Simulation summary

YScN2 (P4/mmm), -3% uniaxial strain along [100] / PET-OMat-S (machine-learned potential) (remark: without LO-TO splitting) / maximum zone-center phonon frequency (no LO-TO splitting): 505 1/cm
rock salt ScN (Fm-3m) / DFT (PBEsol) (remark: without LO-TO splitting) / maximum zone-center phonon frequency (no LO-TO splitting): 305 1/cm [observed: ScN (Fm-3m): highest zone-centre phonon = 340.7 cm⁻¹ (film, spectroscopic ellipsometry)]
LiNi2InF8 (I422) / MACE-MPA-0 (machine-learned potential) (remark: without LO-TO splitting) / maximum zone-center phonon frequency (no LO-TO splitting): 490 1/cm
InMnF4 (P-43m) / MACE-MPA-0 (machine-learned potential) (remark: not the ground state; without LO-TO splitting) / maximum zone-center phonon frequency (no LO-TO splitting): 491 1/cm
Sb4TeSe (P-3m1) / SevenNet-0 (machine-learned potential) (remark: without LO-TO splitting) / maximum zone-center phonon frequency (no LO-TO splitting): 164 1/cm
GeBiGaTe4 (P2) / PET-OMAD-S (machine-learned potential) (remark: without LO-TO splitting) / maximum zone-center phonon frequency (no LO-TO splitting): 215 1/cm
chalcopyrite AgAlSe2 / r2SCAN meta-GGA (remark: without LO-TO splitting) / maximum zone-center phonon frequency (no LO-TO splitting): 361 1/cm
Al5InAs6 (P31m) / DFT (PBEsol) (remark: without LO-TO splitting) / maximum zone-center phonon frequency (no LO-TO splitting): 357 1/cm
YLuSi2O7 (C2) / SevenNet-0 (machine-learned potential) (remark: without LO-TO splitting) / maximum zone-center phonon frequency (no LO-TO splitting): 1050 1/cm
SrSnO3 (Imma), (001) in-plane biaxial strain of -4.5% / revPBE+D3 (remark: without LO-TO splitting) / maximum zone-center phonon frequency (no LO-TO splitting): 757 1/cm
Pt7Au (Fm-3m) / DFT (PBEsol) (remark: without LO-TO splitting) / maximum zone-center phonon frequency (no LO-TO splitting): 200 1/cm
TaSi3Ge4 (P-43m) / DFT (PBEsol) (remark: without LO-TO splitting) / maximum zone-center phonon frequency (no LO-TO splitting): 358 1/cm
RbPb2PBr2 (P-6m2), (0001) in-plane biaxial strain of -2% / PET-MAD-S 1.6 (machine-learned potential) (remark: without LO-TO splitting) / maximum zone-center phonon frequency (no LO-TO splitting): 229 1/cm
GaAl6As7 (R3m) / PET-MAD-S 1.6 (machine-learned potential) (remark: without LO-TO splitting) / maximum zone-center phonon frequency (no LO-TO splitting): 387 1/cm
α-Sc / DFT (PBEsol) (remark: without LO-TO splitting) / maximum zone-center phonon frequency (no LO-TO splitting): 235 1/cm [observed: highest zone-centre phonon = 230.5 cm⁻¹ (inelastic neutron scattering)]
Na2CoMnO4 (I-4m2) / PET-OMat-S (machine-learned potential) (remark: without LO-TO splitting) / maximum zone-center phonon frequency (no LO-TO splitting): 565 1/cm
15R-SiC (R3m), +1% biaxial strain in the (0001) plane, other dimensions held / DFT (PBEsol) (remark: without LO-TO splitting) / maximum zone-center phonon frequency (no LO-TO splitting): 910 1/cm [observed: unstrained SiC (15R, R3m): highest zone-centre phonon = 965 cm⁻¹ (Raman)]
Cu3Al (P4/mmm), ε_[001] = -1.5%, uniaxial / DFT (PBE) (remark: without LO-TO splitting) / maximum zone-center phonon frequency (no LO-TO splitting): 282 1/cm
GaPSe4 (I-4), (001) in-plane biaxial strain of -3.6% / DFT (PBE) (remark: without LO-TO splitting) / maximum zone-center phonon frequency (no LO-TO splitting): 402 1/cm
Mn2CuNiIn8 (P422) / MACE-MPA-0 (machine-learned potential) (remark: without LO-TO splitting) / maximum zone-center phonon frequency (no LO-TO splitting): 186 1/cm
Li2TaTe2 (P-4m2) / PET-OMat-S (machine-learned potential) (remark: doubtful: it relaxed to a cell whose proportions differ from the given one's by over 8%; without LO-TO splitting) / maximum zone-center phonon frequency (no LO-TO splitting): 355 1/cm
SnSi3C4 (P-43m), -3.6% uniaxial strain along [111], other dimensions held / r2SCAN meta-GGA (remark: without LO-TO splitting) / maximum zone-center phonon frequency (no LO-TO splitting): 842 1/cm
BaAlGeH (P3m1), at the lattice parameters of SrAlGeH / PET-MAD-S 1.6 (machine-learned potential) (remark: without LO-TO splitting) / maximum zone-center phonon frequency (no LO-TO splitting): 1371 1/cm [observed: unstrained BaAlGeH (P3m1): highest zone-centre phonon = 1250 cm⁻¹ (powder, infrared and inelastic neutron scattering)]
SrCaRu2O6 (Imm2) / SevenNet-l3i5 (machine-learned potential) (remark: without LO-TO splitting) / maximum zone-center phonon frequency (no LO-TO splitting): 560 1/cm